Ga12Mo (space group No. 204) / PBEsol / V/N 17 A^3/atom
MgO3Pd (space group No. 194) / PBEsol / V/N 16 A^3/atom
F4KO2OsRb (space group No. 8), at 4 GPa / PBEsol / V/N 14 A^3/atom
BeLi2SiTe4 (space group No. 1) / r2SCAN / V/N 29 A^3/atom
Cd2S2SeZn (space group No. 156), at 1.5 GPa / Stillinger-Weber (force field) / V/N 23 A^3/atom
C4GeSi3 (space group No. 38), at 12 GPa / LDA / V/N 10 A^3/atom
C2H9N4O4P (space group Cc) / r2SCAN+D3(BJ) / V/N 9 A^3/atom [observed: volume = 9.31 Å³/atom (293 K, diffraction)]
N2Sc3Sn2Ti (space group No. 156), -1.6% biaxial strain in the (0001) plane / SevenNet-l3i5 (machine-learned potential) / V/N 16 A^3/atom
FeCo2Ni2Pt (space group Amm2), Amm2 order with 57% unlike pairs / PBEsol / V/N 11 A^3/atom
InPd2Zn (space group No. 225) / SevenNet-l3i5 (machine-learned potential) / V/N 16 A^3/atom
BSn3Zr5 (space group No. 193) / PBEsol / V/N 20 A^3/atom
Ge2Ni3Ti (space group No. 194) / PBEsol / V/N 12 A^3/atom
Y5CSe4 (space group I4/m) / PBEsol / V/N 22 A^3/atom
As2Ga5P3 (space group No. 5) / GFN1-xTB (tight binding) / V/N 23 A^3/atom
Ir8Ni (space group No. 139) / r2SCAN / V/N 14 A^3/atom
HLiMgSe (space group No. 166) / r2SCAN / V/N 18 A^3/atom
CuFe2Ni2Pt2 (space group No. 12) / PBEsol / V/N 12 A^3/atom
cesium hexabromotantalate(V) (CsTaBr6) (space group No. 12) / PBEsol / V/N 37 A^3/atom
Li2MnSe4Zr (space group No. 10), spins alternating (001) planes / r2SCAN / V/N 20 A^3/atom
C27H22N2O (space group No. 2), at 2 GPa / r2SCAN+D3(BJ) (remark: doubtful: the cell isn't fully relaxed) / V/N 8 A^3/atom [observed: C27H22N2O (P-1) at ambient pressure: volume = 9.21 Å³/atom (110 K, diffraction)]
EuGeLi2S4 (space group No. 121), +1.5% biaxial strain in the (100) plane / PET-OMat-S (machine-learned potential) / V/N 21 A^3/atom
Al4InPt5 (space group No. 123) / r2SCAN / V/N 15 A^3/atom
AsBiPbRb2Sn (space group No. 8) / PET-OMat-S (machine-learned potential) / V/N 40 A^3/atom
Cu2LiS3SeTa (space group No. 46) / PBEsol / V/N 23 A^3/atom
CsTe5TiU (space group No. 51), +1.6% biaxial strain in the (001) plane / r2SCAN / V/N 36 A^3/atom
Fe7Al (space group I4/mmm) / MEAM (force field) / V/N 12 A^3/atom
Al2C2CrTa3 (space group No. 156) / PBEsol / V/N 13 A^3/atom
Ag6As2Sr (space group No. 123) / OFR2 / V/N 19 A^3/atom
BaPbTaNbO6 (space group F-43m) / MACE-MPA-0 (machine-learned potential) / V/N 14 A^3/atom
AuZn5 (space group P-62m) / PBEsol / V/N 14 A^3/atom
AgC4CuN6 (space group No. 38), -1% biaxial strain in the (001) plane / PET-OMat-S (machine-learned potential) (remark: doubtful: it relaxed to a cell whose proportions differ from the given one's by over 8%) / V/N 18 A^3/atom
Pt5Zn3 (space group No. 166) / MACE-MPA-0 (machine-learned potential) / V/N 15 A^3/atom